With PBEsol, we obtain for InSc2SrGe (space group I4mm) a formation energy per atom of -0.46 eV/atom. With PBEsol+SOC, we obtain for Ca2Zn2GeSn (space group P-6m2) a density of states within about 0.2 eV of the Fermi energy of 0.191 states/eV per atom. With PET-OMat-S (machine-learned potential), we obtain for SnHgAg2S2Se2 (space group C2) an isotropic shear modulus μ (Hill approximation) of 14.24 GPa, a Hill-averaged Young's modulus of 38.64 GPa, a largest normal-mode wavenumber at the simulation cell's Brillouin-zone center of 298.4 cm⁻¹, a configurational energy (Fmm2 ordering taken as zero) of 0.157 meV per atom, a ν_H of 0.357 and a longitudinal wave velocity of the polycrystalline aggregate of 3.325 km s⁻¹. Calculations on zinc blende MgTe with MACE-MPA-0 (machine-learned potential) yield a V/N of 34.1 Å³ per atom. As measured, MgTe (P63mc) has a volume of 33.00 Å³/atom (diffraction). With HSE06, we obtain for CdKRbO2 (space group I4mm) (-3% biaxial strain parallel to (001)) a calculated direct gap E_g,dir of 2.985 eV, a median optical transition energy E_med of 7.955 eV, an elastic strain energy of 5.922 meV per atom and a mean biaxial stress (tension positive) of -1.286 GPa. With r2SCAN+SOC, we obtain for TiReSe4 (space group Cmmm) a calculated electronic band gap of 0.00 eV. With DD-PBE0, we obtain for C2HgN2Se2 (space group C2/m) a calculated direct gap E_g,dir of 3.910 eV. With PBEsol, we obtain for MoSiGe (space group P3212) (+0.75% biaxial strain parallel to (11-20)) a calculated electronic band gap of 0.00 eV.